Computed values

Formula & Symmetry & Method & Result & experiment \\
\hline
rhombohedral NaCuAs2O6 & R3 & a learned potential, on a structure that the potential relaxed and DFT didn't & volume of the MLFF-optimized structure without DFT optimization 11.02 Å^3/atom; E_f (MLIP energy and geometry, not DFT-relaxed) -1.444 eV atom⁻¹; MLIP energy above competing phases (MLIP-relaxed structure, no DFT relaxation) 52 meV/atom & - \\
monoclinic Ra2SrMoO6 & C2/m & hybrid DFT (HSE06) & computed E_g^dir 3.53 eV & - \\
kyawthuite (BiSbO4) & - & r2SCAN+rVV10 & lowest optical phonon frequency at Γ 59 1/cm; maximum zone-center phonon frequency with LO-TO splitting 776 1/cm & - \\
tetragonal V2RuB2 & P4/mbm & DFT (r2SCAN) & bulk modulus K 295 GPa & - \\
KLiF2 & I-42d & hybrid DFT (HSE06) & computed VBM–CBM gap 8.5 eV & - \\
tetragonal Mn6Pt2N & P4/mmm & DFT (PBE) & E_f -0.3 eV atom⁻¹ & - \\
ThCo4Ni4BeSi4 & I4/mcm & DFT (r2SCAN) & E_f -0.5 eV atom⁻¹ & - \\
monoclinic Li3Cr2MoO6 & C2/m & r2SCAN+rVV10 & ρ 4.91 g/cc; decomposition energy ΔE_d (compound minus competing phases) 61 meV/atom; cohesive energy 5.25 eV atom⁻¹ & - \\
tetragonal KFeHgAs & P4/nmm & DFT (r2SCAN) & volume per atom 25 Å^3/atom & - \\
monoclinic BaTeO3 & P21/m & DFT (r2SCAN) & volume per atom 19 Å^3/atom & volume 18.76 Å³/atom (diffraction) \\
Rb2NaAsF6 & Fm-3m & DFT (r2SCAN) & volume per atom 16 Å^3/atom & - \\
monoclinic K3AlH6 & P21/c & hybrid DFT (HSE06) & volume per atom 15 Å^3/atom & - \\